formula; symmetry; system; theory; remark; result; experiment
ordered Ti0.75Zr0.25; #187; -; DFT-PBEsol; -; E_form 0.0 eV/atom; -
AgCuMn2O4; #187; -; HSE03; not the ground state; volume per atom 12 Å³ per atom; -
LaAuSi; #186; -; DFT-PBEsol; -; B0 95 GPa; -
Pb2CuS3; Immm; -; DFT-r2SCAN; -; E_form -0.5 eV/atom; -
L12 AuAg3; -; -; DFT-r2SCAN; -; E_form -0.1 eV/atom; -
ordered Sc0.5Al0.5N; #166; +2% biaxial strain in the (0001) plane; PBEsol on HSE06 bands + spin-orbit coupling; doubtful; "μh (300 K, directional average) 323.8 cm²/(V s); 300 K average hole mobility in the plane of the applied strain 201.1 cm²/(V s); μh,⊥ (⊥ to strained plane, T = 300 K) 569.3 cm²/(V s)"; -
PdZnSb2; P-3m1; -; HISS; -; "mean density of states in a window of roughly ±0.2 eV centred on EF 0.317 states/eV per atom; average vF 6.963 10⁵ m/s"; -
Ba2Y2LiAg3; #107; -; SOGGA11; -; mean density of states in a window of roughly ±0.2 eV centred on EF 0.998 states/eV per atom; -
PdF4; #109; -; DFT-PBEsol; -; volume per atom 13 Å³ per atom; PdF4 (Fdd2): volume = 12.57 Å³/atom (diffraction)
Li2SnSSe2; #44; -; PET-OMat-S (machine-learned potential); -; volume per atom 25 Å³ per atom; -
ordered Mo0.375W0.625; #65; -; DFT-PBEsol; -; volume per atom 16 Å³ per atom; -
B3 AlAs; -; +1.5% biaxial strain in the (001) plane; DFT-r2SCAN; without LO-TO splitting; highest phonon wavenumber at q = 0 (without LO–TO splitting) 353 1/cm; unstrained AlAs (zinc blende, F-43m): highest zone-centre phonon = 363 cm⁻¹ (Raman)
PdNiP; #189; -; PBEsol+DMFT; -; "largest local d moment surviving at long times in the paramagnet 0.045 Bohr magnetons; highest instantaneous on-site magnetic moment of the d electrons 0.990 Bohr magnetons; ratio of the quasiparticle effective mass to the band mass 1.164"; -
Sr2Cu3AgTe4; #21; -; DFT-r2SCAN; doubtful: the cell and its end members may not have kept one structure; enthalpy of mixing ΔH_mix from the I4/mmm end members SrAg2Te2 and SrCu2Te2 19.76 meV per atom; -
Sn3Ge8Si; #156; -; GFN1-xTB (tight binding); without LO-TO splitting; highest phonon wavenumber at q = 0 (without LO–TO splitting) 320 1/cm; -
CaY2Pt2Au; #107; -; DFT-HSE06; -; volume per atom 22 Å³ per atom; -